DFT results

Compound, Symmetry, Case, Theory, Result, observed
Zr₃Ru₄SnTe₂, "P3m1, no. 156", -, r2SCAN, crystallographic density Dx 9.09 g cm⁻³; formation energy with respect to competing phases 44 meV per atom; cohesion energy 5.69 eV atom⁻¹, -
Ni₄BeAs, "Pmc2₁, no. 26", -, r2SCAN, net magnetic moment μ 0.00 Bohr magnetons per atom, -
scheelite-type NaBiW₂O₈, "I-4, no. 82", -, "an optimally tuned hybrid (PBE-based, with a spin-orbit correction)", computed Eg^dir − Eg (optimally tuned hybrid) 0.38 eV, -
Na₂YbCdSb₂, "Pmc2₁, no. 26", -, r2SCAN, net magnetic moment μ 0.00 Bohr magnetons per atom, -
BiMnF8, C2, -, r2SCAN+U+rVV10, net magnetic moment μ 0.00 Bohr magnetons per atom, -
Rb₂LuIO₆, "Fm-3m, no. 225", -, r2SCAN, r2SCAN-calculated ε_inf 3.70, -
zinc-blende PdH, -, -, r2SCAN, ΔEf -0.11 eV atom⁻¹, -
Rb2NaCrS4, Fddd, -, r2SCAN, net magnetic moment μ 0.00 Bohr magnetons per atom, -
LaThAl2, Pmmn, -, r2SCAN, maximum local moment m_max 0.17 μ_B; saturation magnetization 0.03 T; spin polarization ratio at the Fermi energy (absolute value) 28 %; energetic preference for ferromagnetism over the lowest-lying alternative ordering 10 meV per magnetic atom, -
Ti₂NbO₃, "P-62m, no. 189", -, r2SCAN, average volume per atom 10.7 Å³/atom, -
IrVF₆, "Fm-3m, no. 225", -, r2SCAN, crystallographic density Dx 4.89 g cm⁻³; formation energy with respect to competing phases 136 meV per atom; cohesion energy 4.45 eV atom⁻¹, -
NaAlS₂, "I-42d, no. 122", -, HSE06, computed direct band gap 4.79 eV, -
LaRe₂Si₂, "I4/mmm, no. 139", -, r2SCAN, compression modulus 138 GPa, -
N₃S₄Cl, "Cmcm, no. 63", -, r2SCAN+D4, net magnetic moment μ 0.00 Bohr magnetons per atom, -
Sc₂B₃C₉, "Pm, no. 6", -, PBE, average volume per atom 9.2 Å³/atom, -
Ni₅SnGeSi₃, "Cmc2₁, no. 36", -, r2SCAN, net magnetic moment μ 0.00 Bohr magnetons per atom, -
Eu₂PI, "R-3m, no. 166", -, r2SCAN, crystallographic density Dx 6.01 g cm⁻³; formation energy with respect to competing phases -68 meV per atom; cohesion energy 3.91 eV atom⁻¹; density of states at the Fermi level 0.37 per eV per atom, -
As₃SeS₅I, "P1, no. 1", -, r2SCAN+D4, net magnetic moment μ 0.00 Bohr magnetons per atom, -
YCu3Cr4O12, Im-3, -, r2SCAN+U, computed energy gap 0.60 eV, -
Cu₂NiO₃, "C2, no. 5", -, r2SCAN, maximum local moment m_max 1.53 μ_B; saturation magnetization 0.00 T, -
RbBaSrCd6, Imm2, -, r2SCAN, ΔEf -0.25 eV atom⁻¹, -
ErMoB3, P21/m, -, PBE, average volume per atom 11.6 Å³/atom, volume = 11.31 Å³/atom (diffraction)
Hf3Fe4Si4, Immm, no spin, PBE, compression modulus 189 GPa, -
Tl₅S₂Cl, "I4/mcm, no. 140", -, HSE06, computed energy gap 0.54 eV, -
LuY₂O₄Br, "Cmcm, no. 63", -, HSE06, average volume per atom 16.9 Å³/atom, -
SrNi₂Pd₃, "P6/mmm, no. 191", -, r2SCAN, maximum local moment m_max 0.81 μ_B; saturation magnetization 0.24 T; spin polarization ratio at the Fermi energy (absolute value) 70 %; energetic preference for ferromagnetism over the lowest-lying alternative ordering 9 meV per magnetic atom, -
Rb₄PdC₁₆Cl₆, "Cm, no. 8", -, r2SCAN+rVV10, average volume per atom 18.4 Å³/atom, -
KIrAs, "P4/nmm, no. 129", -, optB86b-vdW, crystallographic density Dx 6.18 g cm⁻³; formation energy with respect to competing phases 22 meV per atom; density of states at the Fermi level 0.55 per eV per atom, -
LuYTaVO8, I-4, "gap: HSE06, wavelength: 589, thickness: 500", r2SCAN with independent particles and HSE06's gap, electronic contribution to the relative permittivity at the independent-particle level 4.45, -
EuB₂O₃F₂, "P2₁/c, no. 14", -, "r2SCAN+U, with Eu²⁺ and U = 5 eV", lowest empty 4f level in r2SCAN+U 13.7 eV; top of the occupied 4f states (r2SCAN+U) 2.8 eV, -
Al₃PSe₃, "Cc, no. 9", -, a fit to the RPA's screening (on r2SCAN's bands), screening wavenumber 1.19 Å⁻¹, -
BaCoMnOSe₂, "P2₁/m, no. 11", -, r2SCAN, net magnetic moment μ 0.00 Bohr magnetons per atom, -